First-principles data

Pd3Bi2Te2 (R-3m); PBEsol; formation energy per atom: -0.3 eV atom⁻¹
Ta3AlC2 (P63/mmc); PET-OMat-S (machine-learned potential); formation energy per atom: -0.6 eV atom⁻¹
BiPb<sub>2</sub>NbO<sub>6</sub> (Pmm2, #25); MACE-MPA-0 (machine-learned potential); formation energy per atom: -1.8 eV atom⁻¹
PtNiGe (P6<sub>3</sub>/mmc, #194); rSCAN (remark: doubtful: it includes the strain energy of another functional's geometry); formation energy per atom: -0.2 eV atom⁻¹
CoPt<sub>2</sub>NiAl<sub>4</sub> (Pm, #6); PBEsol; formation energy per atom: -0.8 eV atom⁻¹
VPtSe4 (P2/m); PBE+D3(BJ); formation energy per atom: -0.4 eV atom⁻¹
SbAlSe2Te, sheet; PBE; formation energy per atom: -0.4 eV atom⁻¹
PbSiGe<sub>2</sub> (P-4m2, #115); r2SCAN; formation energy per atom: 0.2 eV atom⁻¹
LaFeO<sub>3</sub> (lanthanum orthoferrite) (R3m, #160); PBE; formation energy per atom: -2.4 eV atom⁻¹; vs expt.: LaFeO3 (Pnma): formation enthalpy = -1374 kJ/mol (298 K)
SnReS<sub>4</sub> (P3m1, #156); LDA (remark: doubtful: it includes the strain energy of another functional's geometry); formation energy per atom: -0.4 eV atom⁻¹
LaYO3 (P21/m); PBE; formation energy per atom: -3.5 eV atom⁻¹
In<sub>2</sub>O<sub>3</sub> (indium(III) oxide) (C2/m, #12); SevenNet-0 (machine-learned potential); formation energy per atom: -1.5 eV atom⁻¹; vs expt.: In2O3 (Ia-3): formation enthalpy = -930.9 kJ/mol (298 K)
In<sub>2</sub>Ga<sub>8</sub>As<sub>5</sub>Sb<sub>5</sub> (Cm, #8); PBEsol; formation energy per atom: -0.2 eV atom⁻¹
CoAgCu<sub>4</sub> (Cm, #8); PBE; formation energy per atom: 0.2 eV atom⁻¹
CoNi<sub>2</sub>B<sub>3</sub> (Amm2, #38); PBEsol; formation energy per atom: -0.4 eV atom⁻¹
LaLuAl<sub>2</sub>O<sub>6</sub> (P4/mmm, #123); PBEsol (remark: doubtful: it includes the strain energy of another functional's geometry); formation energy per atom: -3.3 eV atom⁻¹